Computed values

a search for surface states (r²SCAN+rVV10) predicts that monoclinic CdBeSe2 [Cc, No. 9] (remark: may differ on a face or cut of like energy) has a semilocal-DFT surface bandgap of 2.37 eV.
r²SCANh predicts that triclinic BeHf4Zr2Cl12 [P-1, No. 2] has a formation energy per atom of -1.85 eV/atom.
r²SCAN predicts that a neutral N vacancy in NaBeN [I41/acd] (N-rich) has a defect formation enthalpy ΔHf of 4.03 eV.
r²SCAN predicts that beta-Li3PO4 [Pmn21] has a formation energy per atom of -2.59 eV/atom. When Li3PO4 (Pmn21) is measured, the formation enthalpy is -2.715 eV/atom (powder, 298.15 K, evaluated thermochemical data).
r²SCAN+rVV10 predicts that trigonal K2Pt2Zn3C6 [P-3m1, No. 164] has a total magnetic moment per atom of 0.00 μB/atom.
r²SCAN predicts that monoclinic KSc2NbS4 (100) [P2/c, No. 13] (remark: perhaps lowered by a distortion) has an E_surf of 0.75 J/m^2.
r²SCAN gives CaNb2Se4 [Pbcn] a total magnetic moment per atom of 0.00 μB/atom.
HSEsol gives BaPbSe2 [P21/c] a formation energy per atom of -1.44 eV/atom.
r²SCAN predicts that monoclinic Ca3HfZrO7 [P21, No. 4] (remark: without LO-TO splitting) has a highest Γ-point phonon frequency of 763 cm^-1.
r²SCAN gives orthorhombic Y3Ni2RhAs3 (011) [Cmcm, No. 63] (no spin) a vacuum work function of 3.85 eV.
r²SCAN+rVV10 predicts that rhombohedral SrLaO(OH)Se (0001) [R-3m, No. 166] has an IE (semilocal DFT) of 2.70 eV and a depth of the conduction band minimum below the vacuum level in semilocal DFT of 0.39 eV.
r²SCAN gives Mn3ScN4 [Pm-3m] a K0 of 199 GPa.
r²SCAN gives tetragonal K4Nb20WO55 [P4/m, No. 83] (remark: with most of the surface rearranged) an average surface energy γ_avg of the Wulff particle of 0.26 J/m^2, a surface area fraction of the dominant form on the equilibrium crystal shape of 83 %, a Wulff shape flatness of 1, an elongation of the equilibrium crystal shape of 2.57, a Wulff shape sphericity Ψ of 0.76 and a formation energy of a 5 nm nanoparticle of -2.735 eV/atom.
r²SCAN+U predicts that cubic Ac2FeAlO6 [Fm-3m, No. 225] has a calculated density of 8.71 g/cm3 and an energy relative to competing phases of 13 meV per atom.
r²SCAN gives hexagonal Zr2GaN (10-10) [P63/mmc, No. 194] an E_surf of 1.57 J/m^2.
r²SCAN+rVV10 gives monoclinic Rb3SeS4 [C2, No. 5] a total magnetic moment per atom of 0.00 μB/atom.
r²SCAN gives tetragonal VNi12CuZn2 (101) [P4/mmm, No. 123] an E_surf of 2.11 J/m^2.
r²SCAN predicts that tetragonal Sc3W2Si4 [P41212, No. 92] has a total magnetic moment per atom of 0.00 μB/atom.
r²SCAN gives orthorhombic SrTeO4 [Pbcn, No. 60] a calculated density of 5.01 g/cm3, an energy relative to competing phases of -112 meV per atom and a cohesion energy of 4.53 eV/atom.
r²SCAN+rVV10 gives tetragonal BaLa6ThAs7S [P4/mmm, No. 123] a surface energy for the energetically favored orientation and termination of 0.41 J/m^2 and a work function of the most stable termination of the lowest-energy surface of 1.85 eV.
r²SCAN gives trigonal Mn3Ru5OsSn3 [P3m1, No. 156] a largest atomic magnetic moment of 3.67 μ_B, a magnetic polarization J of 0.00 T, a modulus of the electron spin polarization P(EF) of 0.00 % and an energy by which FM order is favored over the best competing order of -99.1 meV per magnetic atom.
r²SCAN+rVV10 gives TmI3 [Cmcm] a calculated density of 6.03 g/cm3 and an energy relative to competing phases of 65 meV per atom. As measured, TmI3 (trigonal, R-3) has a density of 5.6 g/cm³.
r²SCAN gives tetragonal SrNiGa3 (100) [I4mm, No. 107] (no spin) a vacuum work function of 3.71 eV.
r²SCAN gives tetragonal Ni5ZnTe2 [I4/mmm, No. 139] a modulus of rigidity (G) of 22 GPa and a Young's modulus of 54 GPa.
derived from HSE06, and from the study of self-trapping (r²SCAN+rVV10, with the carrier's self-interaction removed), with any spin-orbit correction predicts that Hg2Br3F [C2/m] has a calculated Eg (incl. any SOC shift) − STH level depth of 1.35 eV.
SCAN predicts that a H_i center in tetragonal ZnAl2SnP4 [I-4, No. 82] has a M_tot(host cell + one H atom) − M_tot(host cell) of 0.00 μ_B.
r²SCAN predicts that Re2Al [I4/mmm] has a formation energy per atom of -0.31 eV/atom.
r²SCAN predicts that B2 VFe has a formation energy per atom of -0.06 eV/atom.
r²SCAN gives LiSrBiMoO6 [R3] a separation between the self-trapped electron level and the bottom of the conduction band of 1.52 eV, an electron self-trapping energy of 0.77 eV and an energy gain from electron self-localization on a metal or metalloid atom of 0.77 eV.
HSE predicts that triclinic Li3La5Bi3FeV4O24 [P1, No. 1] has a cell volume per atom of 12.1 Å³/atom.
HSE gives LaYN2 [P4/nmm] a calculated energy band gap of 0.62 eV.
GGA-PBEsol gives tetragonal Pt4Al [P4/m, No. 83] a cell volume per atom of 14.7 Å³/atom.